Calculations on Mn2Al2PbGe (P4mm) with PW91 (remark: doubtful: it includes the strain energy of another functional's geometry) yield a formation energy of 0.07 eV/atom.
Calculations on ordered Hf0.4Ti0.6N (R-3m) ([11-20] axis strained uniaxially by +1%) with DFT (PBE) yield a volume of 10.5 Å³/atom.
With DFT (PBEsol), we obtain for GdYH2O4 (Pm) (remark: doubtful) a hole mass (harmonic mean over directions) of 1.874 m_e.
With PBE+D3(BJ), we obtain for Bi5SbSe4Te5 (Cm) (-1.2% isotropic strain within the (001) plane) (remark: doubtful: the gap is so narrow that the bands may be inverted) an electron effective mass of 0.19 m_e.
With DFT (PBE), we obtain for Tb2CrSi3 (P63/mmc) a formation energy of -0.52 eV/atom.
Calculations on CsNaSe (F-43m) with DFT (PBEsol) yield a volume of 38.7 Å³/atom. When CsNaSe (P4/nmm) is measured, the volume is 33.56 Å³/atom (diffraction).
With PBE0, we obtain for SbGaS2Te (Imm2) (at a pressure of 3 GPa) a calculated band gap of 1.03 eV.
With HSE06@PBE, we obtain for NaLiBa2Bi2 (P-62m) a calculated band gap of 1.00 eV.
Calculations on BaCr2As2 (I4/mmm) with RPBE yield a volume of 22.9 Å³/atom.
Calculations on lithium tetraiodoindate (P-3m1) with DFT-LDA yield a formation energy of -1.06 eV/atom.
Calculations on Pb2ZrTiO6 (P4/mmm) with DFT (PBEsol) yield a density of 8.219 g/cm³, a mean distance to the nearest neighbour of 2.149 Å, a lattice constant a of 5.685 Å, a lattice constant c of 4.061 Å and a mean distance from the Pb site to its 12 nearest neighbours of 2.853 Å.
Calculations on zinc telluride (F-43m) (-3% equibiaxial strain in (110), other strain components zero) with DFT (PBE) yield an energy relative to the unstrained cell of 19.28 meV/atom and a mean in-plane stress, positive in tension of -3.592 GPa.
Calculations on PbSnSTe (R3m) (+2.4% biaxial strain in the (0001) plane) with DFT (PBE) yield a volume of 31.0 Å³/atom.
Calculations on WSeTe (P63mc) (+0.75% biaxial strain in the (0001) plane) with PBE+D3(BJ) (remark: doubtful) yield a static dielectric constant of 15.7.
With LAK, we obtain for ordered Mg0.5Zn0.5Cl2 (P-4m2) (remark: doubtful) a hole mass (harmonic mean over directions) of 1.768 m_e.
With DFT (PBEsol), we obtain for Ba2BiTaO6 (C2/m) a calculated band gap of 2.40 eV. When Ba2BiTaO6 (R-3) is measured, the band gap is 3.2 eV (film, 40 nm, optical absorption).
Calculations on W2CSi (R-3m) (at 4.5 GPa) with WC yield a density of states within about 0.2 eV of the Fermi level of 0.532 states/eV per atom and a mean Fermi velocity of 5.117 10⁵ m/s.
Calculations on ordered ReSe0.75Te1.25 (Pm) with PBE+D3(BJ) yield a formation energy of -0.04 eV/atom.
With DFT (PBEsol), we obtain for Sr2MnVO6 (P4/mmm) a density of 5.685 g/cm³, a mean distance to the nearest neighbour of 2.043 Å, a lattice constant a of 3.824 Å, a lattice constant c of 7.531 Å and a mean distance from the V site to its 6 nearest neighbours of 1.898 Å.
Calculations on ZrHg3 (Pm-3m) (fixed ZrIr3 cell) with DFT (PBE) yield a density of states within about 0.2 eV of the Fermi level of 0.671 states/eV per atom, a mean Fermi velocity of 4.052 10⁵ m/s, a Drude plasma energy (mean over directions) of 4.737 eV and a resistivity times mean free path, ρλ (mean over directions) of 11.15 10⁻¹⁶ Ω m².
Calculations on Co2HfSi2 (I4/mmm) with DFT (PBEsol) yield a lattice constant a of 3.689 Å, a lattice constant c of 9.522 Å, a density of 9.035 g/cm³, a mean distance to the nearest neighbour of 2.342 Å, a shortest distance from Hf to its first shell of neighbours of 2.853 Å and a longest distance from Hf to its first shell of neighbours of 3.011 Å.
Calculations on HVO2 (Cmcm) with DFT (r2SCAN) yield a density of 4.054 g/cm³, a mean distance to the nearest neighbour of 1.613 Å, a lattice constant a of 2.940 Å, a lattice constant b of 11.75 Å, a lattice constant c of 3.980 Å and a mean distance from the V site to its 6 nearest neighbours of 2.018 Å. Experiment gives HVO2 (montroseite, Pnma) a density of 4 g/cm³.
With MACE-MPA-0 (machine-learned potential), we obtain for ordered PtGe0.125Si0.875 (Pm) a volume of 15.4 Å³/atom.
Calculations on Sr2HfMnO6 (P4/mmm) with RPBE (remark: not the ground state; doubtful) yield a density of states within about 0.2 eV of the Fermi level of 0.146 states/eV per atom and a spin polarisation near the Fermi level of 73.93 %.